First-principles data

Compound	Space group	Case	Theory	Remark	Result	experimental value
O5SbTa	No. 10	-	MACE-MPA-0 (machine-learned potential)	doubtful	lowest zone-centre optic mode frequency (negative when imaginary) -41.60 1/cm	-
C5Si4Ta	No. 156	+0.75% biaxial strain in the (0001) plane	r2SCAN	-	V/N 11 Å³ per atom	-
ordered Sn0.625Ge0.375	No. 8	Cm order with 50% unlike pairs	r2SCAN	-	calculated VBM–CBM gap 0.0 eV	-
GeSi7	R3m	-	PBEsol	-	lowest zone-centre optic mode frequency (negative when imaginary) 75.01 1/cm	-
CoFe2Ni	No. 123	+0.5% biaxial strain in the (001) plane	PBE	-	a-axis lattice constant 2.906 Å; density 8.234 g/cc; average nearest-neighbor distance 2.467 Å; minimum first-shell coordination distance d_min of Co 2.465 Å; maximum first-shell Co–neighbour separation r_max 2.906 Å; (001) out-of-plane strain -0.838 %	-
Mo7Nb	No. 12	-	MACE-MPA-0 (machine-learned potential)	-	E_f 0.0 eV per atom	-
BaCaO6Zr2	No. 38	-	HSE06	-	calculated direct band gap 5.361 eV	-
Cd2S2SeZn	No. 44	+3% uniaxial strain along [100]	PBEsol	-	maximum first-shell Zn–neighbour separation r_max 2.476 Å; average transverse strain -1.032 %	-
Bi2GeTe4	-	two-dimensional structure, +1% uniaxial strain along a shortest lattice vector	WC	doubtful	CBM depth below vacuum 4.4 eV	-
ordered Mg0.25Zn0.75O	No. 156	-2% uniaxial strain along [0001]	PBE	-	lowest zone-centre optic mode frequency (negative when imaginary) 71.11 1/cm	-
wurtzite InSb	P63mc	-0.8% uniaxial strain along [1-100]	PBE	-	V/N 36 Å³ per atom	unstrained InSb (F-43m): volume 33.85 Å³/atom (diffraction)
Hf3Ge3N8	P-6	-	PET-OMAD-S+D3(BJ) (machine-learned potential)	-	E_f -0.8 eV per atom	-
GeN8Si4Ti	No. 82	-	PET-OMat-S (machine-learned potential)	-	VRH shear modulus G 113.3 GPa; modulus of elasticity (Hill average) 289.9 GPa; single-crystal elastic constant C11 321.5 GPa; single-crystal elastic constant C12 184.0 GPa; single-crystal elastic constant C13 167.6 GPa; single-crystal elastic constant C33 294.5 GPa	-
FeMnNi6	No. 123	-	PBEsol	-	E_f -0.1 eV per atom	-
CoFeSi4	No. 166	+2.4% biaxial strain in the (0001) plane	PBE	-	density of states N(E) averaged over approximately E_F ± 0.2 eV 0.593 states/eV per atom; average of the two in-plane principal stresses (tension taken as positive) 6.462 GPa	-
Se4SnZr	No. 164	-2.4% biaxial strain in the (0001) plane	PBE+D3(BJ)	-	a-axis lattice constant 3.692 Å; cell parameter along the c axis 24.47 Å; density 6.047 g/cc; average nearest-neighbor distance 2.682 Å; minimum first-shell coordination distance d_min of Se 2.675 Å; maximum first-shell Se–neighbour separation r_max 2.688 Å	-
Al2Ga3InP6	No. 146	-0.5% uniaxial strain along [1-100]	PBEsol	-	a-axis lattice constant 6.715 Å; cell parameter along the c axis 19.26 Å; density 3.722 g/cc; average nearest-neighbor distance 2.369 Å; minimum first-shell coordination distance d_min of Ga 2.361 Å; maximum first-shell Ga–neighbour separation r_max 2.389 Å	-
YCuSe2	P21/c	+1.5% biaxial strain in the (100) plane	PBEsol	-	maximum first-shell Se–neighbour separation r_max 2.587 Å; (100) out-of-plane strain -1.598 %	-
ordered Zr0.75Ti0.25Si	No. 6	-1% uniaxial strain along [010]	r2SCAN	-	a-axis lattice constant 5.256 Å; cell length b 3.716 Å; cell parameter along the c axis 6.929 Å; density 5.324 g/cc; average nearest-neighbor distance 2.562 Å; minimum first-shell coordination distance d_min of Si 2.424 Å	-
Co3Mn3Sn2	No. 115	-1.6% biaxial strain in the (001) plane	PBE	-	magnetization M 1.5 μB per atom	-
silver carbonate	No. 12	at 7.5 GPa	HSE06@PBE	-	calculated VBM–CBM gap 1.8 eV	Ag2CO3 (monoclinic, P21/m) at ambient pressure: band gap 2.5 eV
Co2Ni3Pd	No. 156	-4.5% biaxial strain in the (0001) plane, other dimensions held	PBEsol	-	magnetization M 0.9 μB per atom	-
F14GeSiTl6	No. 65	+1.2% biaxial strain in the (100) plane	PET-OMat-S (machine-learned potential)	-	energy relative to the unstrained structure 0.758 meV atom⁻¹; average of the two in-plane principal stresses (tension taken as positive) 0.543 GPa	-
Cu2NiPt	No. 65	-	PET-OMat-S (machine-learned potential)	-	V/N 13 Å³ per atom	-